PBE predicts that a Pb_Al center in aluminum phosphide (I4̄m2, #119) (12.5% Pb-doped, under -0.8% (001) epitaxial strain) has a unit-cell parameter a of 3.866 Å, a c-axis lattice parameter of 5.726 Å, a mean dopant–neighbour distance over the 4 closest atoms of 2.623 Å and a relative change in mean atomic volume of 3.269 %.
r2SCAN+D3(BJ) predicts that LiGaC (F4̄3m, #216) has a cell volume per atom of 10.1 Å³ per atom.
LDA predicts that ordered ScAl₀.₅Ga₀.₅O₃ (R3, #146) (remark: doubtful) has a mh* (harmonic average over directions) of 2.331 m₀.
PBE+D3(BJ) gives a sheet of Sn2S3Se (Pm) (2 layers) a VBM depth below vacuum of 6.21 eV.
r2SCAN predicts that an atomically thin sheet of Hf₂TaS₅Se (Cm, #8) (1L) has a work function φ of 5.13 eV.
SevenNet-0 (machine-learned potential) predicts that RbHgF₃ (Pm3̄m, #221) has a cell volume per atom of 19.9 Å³ per atom. When RbHgF3 (Pm-3m) is measured, the volume is 17.86 Å³/atom (diffraction).
PBEsol predicts that diamond cubic silicon(001) (H-terminated 4.1 Å slab) has a CBM depth below vacuum of 3.51 eV.
PBEsol predicts that YGaO₃ (R32, #155) has a Hill shear modulus of 63.97 GPa, a Young's modulus (Voigt–Reuss–Hill average) of 170.8 GPa, an elastic modulus C11 of 290.1 GPa, an elastic modulus C12 of 148.7 GPa, an elastic modulus C13 of 122.5 GPa and an elastic modulus C33 of 215.5 GPa.
PET-MAD-S 1.6 (machine-learned potential) gives Sr2AlInSn2 (P63mc) a transverse wave speed cT in a polycrystalline solid of 2.203 km/s and a Debye temperature from elastic constants of 233.2 K.
PET-OMAD-S (machine-learned potential) predicts that ordered K₀.₅Na₀.₅Au(110) (P4/mmm, #123) (8.0 Å thick layer) has a surface energy of 0.30 J m-2.
PBE gives blue gold (AuIn₂) an electronic DOS in a window of about ±0.2 eV centered on the Fermi energy of 0.349 states/eV per atom and an average vF of 11.33 10⁵ m/s.
SevenNet-0 (machine-learned potential) gives LaY(112̄0) (P3m1, #156) (7.4 Å thick layer) a surface energy of 0.49 J m-2.